ordered InTe0.5Se0.5 in P-6m2, Ga replacing In (next to 1 In and 3 Te), sublattice concentration 1/16 | sX-LDA | calculated widest gap near the Fermi level 0.407 eV | calculated gap between filled and empty levels 0.407 eV
Ga2B3P5 in Imm2 | DFT-HSE06 | calculated widest gap near the Fermi level 0.866 eV | calculated gap between filled and empty levels 0.866 eV
Dion–Jacobson Nb2BiCsO7 | DFT-HSE06 | calculated widest gap near the Fermi level 4.020 eV | calculated gap between filled and empty levels 4.020 eV
chalcopyrite ZnSiAs2 in I-42d, Ge replacing Zn, 6.25% Ge doping | DFT-HSE06 | calculated widest gap near the Fermi level 0.732 eV | calculated gap between filled and empty levels 0.469 eV | net spin moment of the cell 0.000 μB | largest spin moment on one atom 0.000 μB; vs experiment: undoped ZnSiAs2 (chalcopyrite, I-42d): band gap = 1.7 eV (300 K, direct)
RuMgCaH6 in F-43m | DFT-HSE06 | calculated widest gap near the Fermi level 4.173 eV | calculated gap between filled and empty levels 4.173 eV
AuKH3 in I4/mmm | DFT-HSE06 | calculated widest gap near the Fermi level 2.395 eV | calculated gap between filled and empty levels 2.395 eV
Ta2Mo3S10, neutral S-on-Mo antisite (site 3 of 3) in a sheet, 30-atom cell | r²SCAN+D3(BJ)-ATM | calculated widest gap near the Fermi level 0.681 eV | calculated gap between filled and empty levels 0.000 eV
ordered CdS0.6Se0.4 in C2, In replacing Cd (site 1 of 3), sublattice concentration 1/15 | DFT-HSE06 | calculated widest gap near the Fermi level 1.627 eV | calculated gap between filled and empty levels 0.000 eV
fergusonite TaLuO4 in C2/c, Ni replacing Ta, sublattice concentration 1/4 | DFT-r2SCAN | calculated widest gap near the Fermi level 2.445 eV | calculated gap between filled and empty levels 0.203 eV
SrSiO3 in P-1, K replacing Sr (site 3 of 3), sublattice concentration 1/6 | DD-r²SCANH | calculated widest gap near the Fermi level 5.429 eV | net spin moment of the cell 1 μB | largest spin moment on one atom 0.647 μB
Sr3SiO5 in P4/ncc, Ir replacing Sr (6-fold site), sublattice concentration 1/12 | MS-PBEl (remark: doubtful) | calculated widest gap near the Fermi level 1.645 eV
VCa2O3 in Immm, neutral vanadium on the Ca site, 36-atom host supercell | DFT-HSE06 | calculated widest gap near the Fermi level 3.357 eV | calculated gap between filled and empty levels 3.357 eV | net spin moment of the cell 3 μB | largest spin moment on one atom 2.418 μB
BaCa2P2 in P-3m1, neutral P vacancy, 45-atom cell | DFT-r2SCAN | calculated widest gap near the Fermi level 0.909 eV | calculated gap between filled and empty levels 0.000 eV
BiK2RbI6 in R3, Pb replacing Bi, sublattice concentration 1/4 | DD-r²SCANH | calculated widest gap near the Fermi level 3.081 eV | net spin moment of the cell 1 μB | largest spin moment on one atom 0.122 μB
TiIn2ZnO6 in R3 | DFT-HSE06 | calculated widest gap near the Fermi level 4.066 eV | calculated gap between filled and empty levels 4.066 eV
Sn2Cs2O3 in R-3m, neutral O-site vacancy, 28-atom host supercell | rVV10 | calculated widest gap near the Fermi level 0.234 eV | calculated gap between filled and empty levels 0.234 eV
β-GaS, Pb replacing Ga, 6.25% Pb doping | PBEsol+D3(BJ) | calculated widest gap near the Fermi level 0.585 eV | calculated gap between filled and empty levels 0.000 eV; vs experiment: undoped GaS (beta, hexagonal layered, P63/mmc): band gap = 2.62 eV (single crystal, 10 K, optical transmission)
Ag3NaS2 in Fd-3m | DFT (LDA) | calculated widest gap near the Fermi level 0.785 eV | calculated gap between filled and empty levels 0.785 eV
AlCsF4 in P-62m, Hg replacing Al, sublattice concentration 1/6 | r²SCAN+D3(BJ) | calculated widest gap near the Fermi level 4.655 eV | calculated gap between filled and empty levels 0.730 eV
CoNa2F2Cl2 in C2/m, Se replacing Cl, sublattice concentration 1/8 | TASK (remark: doubtful: the result may have an error that comes from the set-up or the analysis) | calculated widest gap near the Fermi level 0.812 eV
RbC3O3 in C2/m, neutral O-site vacancy (site 2 of 2), 28-atom host supercell | DFT-HSE06 | calculated widest gap near the Fermi level 2.677 eV | calculated gap between filled and empty levels 1.399 eV | net spin moment of the cell 2 μB | largest spin moment on one atom 0.534 μB
AlGa2N3 in P-4m2, C replacing N (site 1 of 3), sublattice concentration 1/24 | PBEsol+D3 (remark: doubtful) | calculated widest gap near the Fermi level 1.988 eV; vs experiment: AlGa2N3 (alloy, P63mc): band gap = 4.09 eV (film, photoluminescence peak)
Si2CN4 in Pc | DFT-HSE06 | calculated widest gap near the Fermi level 5.798 eV | calculated gap between filled and empty levels 5.798 eV
InSb-I, Zr replacing In, sublattice concentration 1/16 | DFT-HSE06 | calculated widest gap near the Fermi level 0.625 eV | calculated gap between filled and empty levels 0.000 eV; vs experiment: undoped InSb (F-43m): band gap = 0.16 eV
ordered Ga0.875Al0.125P0.75As0.25 in Cmm2, B replacing Ga (site 5 of 5), 14.3% B doping | WC | calculated widest gap near the Fermi level 0.958 eV | calculated gap between filled and empty levels 0.958 eV
antifluorite Mg2C | PBEsol+SOC | calculated widest gap near the Fermi level 0.681 eV | calculated gap between filled and empty levels 0.681 eV
MnK2Cl6 in Fm-3m, S replacing Cl, sublattice concentration 1/24 | DFT-HSE06 (remark: doubtful) | calculated widest gap near the Fermi level 0.868 eV | calculated gap between filled and empty levels 0.868 eV
Ga5AlAs2Sb4 in Cm, neutral Sb-on-As antisite (next to 2 Al and 2 Ga), 36-atom cell | HSE12s | calculated widest gap near the Fermi level 0.659 eV | calculated gap between filled and empty levels 0.659 eV
anatase TiO2 in I41/amd | optB86b-vdW | calculated widest gap near the Fermi level 2.145 eV | calculated gap between filled and empty levels 2.145 eV; vs experiment: band gap = 3.2 eV (anatase, bulk value)
MgZn2S3 in P31m, neutral S-on-Zn antisite (site 2 of 2), 36-atom cell | DD-RSH-CAM | calculated widest gap near the Fermi level 3.029 eV | calculated gap between filled and empty levels 3.029 eV
CoHgC4N4S4 in I-4, B replacing C, 25% B doping | DFT-HSE06 (remark: doubtful) | calculated widest gap near the Fermi level 1.412 eV
AlGa5As4Sb2 in Pmm2 | DFT-HSE06 | calculated widest gap near the Fermi level 0.983 eV | calculated gap between filled and empty levels 0.983 eV